Computed values

| compound | symmetry | system | functional | result | observed |
|---|---|---|---|---|---|
| In6N2P3As | P3m1 | - | DFT-PBEsol | mean atomic volume 22.3 A^3/atom | - |
| α-lithium iodate | - | at 5 GPa | PET-MAD-S 1.6+D3(BJ) (machine-learned potential) | mean atomic volume 11.6 A^3/atom | LiIO3 (P63) at ambient pressure: volume = 13.44 Å³/atom (diffraction) |
| NaLaIn2Br6 | R3 | - | evGW@r²SCAN | calculated Eg^dir 6.335 eV | - |
| SnSi7 | P3m1 | biaxially strained by +2.4% in the (0001) plane | DFT-r2SCAN | out-of-plane strain ε⊥ for the (0001) orientation -0.682 % | - |
| AgSi2P3 | Imm2 | - | DFT-PBEsol | calculated energy band gap 0.00 eV | - |
| Sr2SnSiGe | Pm | - | PET-OMat-S (machine-learned potential) | mean atomic volume 28.1 A^3/atom | - |
| Au5InF8 | I-4m2 | - | SevenNet-0 (machine-learned potential) | lowest q = 0 optical phonon frequency ν_opt (minus sign if imaginary) -93.52 cm^-1 | - |
| ZrPt5 | Cmmm | - | DFT-PBEsol | mean atomic volume 15.7 A^3/atom | - |
| CoPdSi2 | Pmc21 | - | PET-OMat-S (machine-learned potential) | bulk elastic modulus 167 GPa | - |
| HfNbSi2O7 | C2 | - | TM | D(E) averaged from about 0.4 eV below to about 0.4 eV above EF 0.297 states/eV per atom | - |
| RuCo5 | Cmmm | - | r²SCAN+rVV10 | calculated energy band gap 0.00 eV | - |
| MnZn3O4 | P-43m | - | DFT-r2SCAN | ΔEf -1.68 eV atom⁻¹ | - |